Computed values

We ran PET-OMat-S (machine-learned potential) on Al7Te10 (R32) (-1% biaxial strain in the (10-10) plane) and found that its volume per atom is 33.6 Å3/atom.

We ran PET-OMAD-S (machine-learned potential) on Ga3InB2P6 (P3m1) and found that its ΔEf is -0.10 eV/atom.

We ran PW91 on CoNiGeSi (P21) (-0.5% biaxial strain in the (100) plane) (remark: doubtful: it includes the strain energy of another functional's geometry) and found that its ΔE vs. the undeformed cell is 0.516 meV atom⁻¹.

When WC-type WN (-1% (11-20) biaxial strain) is calculated with revPBE, the electronic DOS in a window of about ±0.2 eV centered on the Fermi energy is 0.515 states/eV per atom, the average electron speed at the Fermi level is 6.970 10⁵ m/s, the ΔE vs. the undeformed cell is 4.808 meV atom⁻¹ and the direction-averaged in-plane stress σip (positive for tension) is -7.638 GPa.

We ran AM05 on Al2Ti (Cmmm) (in the unit cell of MoAl2) and found that its electronic DOS in a window of about ±0.2 eV centered on the Fermi energy is 0.525 states/eV per atom.

We ran GGA-PBEsol on Sc3GaN4 (R-3m) and found that its ΔEf is -1.57 eV/atom.

In experiments on NbYO4 (C2/c), the optical gap is 4.1 eV (absorbance spectrum). We ran HSE06@PBE on NbYO4 (P-4m2) and found that its calculated direct band gap is 4.130 eV.

In the lab, GaLi2 (Cmcm) shows a formation enthalpy of -0.255 eV per atom (by direct reaction calorimetry). We ran GGA-PBE on GaLi2 (P-62m) (remark: doubtful: it includes the strain energy of another functional's geometry) and found that its ΔEf is -0.23 eV/atom.